r2SCAN gives ordered Hg₀.₅Cd₀.₅S₀.₇₅Se₀.₂₅ (P4/mmm, no. 123) a volume of 21.4 Å^3/atom.
MACE-MPA-0 (machine-learned potential) gives Fe₃Pt₁₂Al (P4/mmm, no. 123) (+2.25% biaxial strain in the (001) plane) a volume of 15.3 Å^3/atom.
rVV10 gives Pt₂NiPdO₈ (P-1, no. 2) a volume of 11.4 Å^3/atom.
r2SCAN predicts that TiTa2Se4 (C2/m) has a volume of 20.0 Å^3/atom.
MACE-MPA-0+D3(BJ) (machine-learned potential) predicts that KLiCd₃O₄ (Cm, no. 8) has a volume of 15.3 Å^3/atom.
PBEsol gives PdRh3Ni4As2P2 (Amm2) a volume of 12.5 Å^3/atom.
PET-MAD-S 1.6 (machine-learned potential) gives K₃LuH₂F₄ (C2/m, no. 12) a volume of 18.6 Å^3/atom.
PET-OMat-S+D3(BJ) (machine-learned potential) gives Al₅Sb₃Te₃ (Pmm2, no. 25) a volume of 30.2 Å^3/atom.
PET-MAD-S 1.6 (machine-learned potential) gives RbK₂Cu₃Bi₂ (R-3m, no. 166) a volume of 30.1 Å^3/atom.
r2SCAN gives TlC₄O₂F₂ (P-1, no. 2) (+1.5% uniaxial strain along [010]) a volume of 13.4 Å^3/atom. As measured, unstrained TlC4O2F2 (P-1) has a volume of 13.59 Å³/atom (293 K, diffraction).
r2SCAN predicts that ScAlN2 (R-3m) has a volume of 9.8 Å^3/atom.
PET-OMAD-S (machine-learned potential) predicts that KIn₆ (Pm-3m, no. 221) has a volume of 45.7 Å^3/atom.
PBEsol gives hexagonal VSi₂ (+1% uniaxial strain along [0001]) a volume of 12.5 Å^3/atom. Experiment gives unstrained VSi2 (P6422) a volume of 12.82 Å³/atom (diffraction).
PBEsol gives WPtCu (I4mm, no. 107) a volume of 14.0 Å^3/atom.
PBEsol predicts that YSc₂Pd₃ (P4/mmm, no. 123) has a volume of 18.5 Å^3/atom.
PBEsol predicts that CrSb₂ (Pnn2, no. 34) (+2% uniaxial strain along [100]) has a volume of 22.1 Å^3/atom. Experimentally, unstrained CrSb2 (Pnnm) has a volume of 22.59 Å³/atom (diffraction).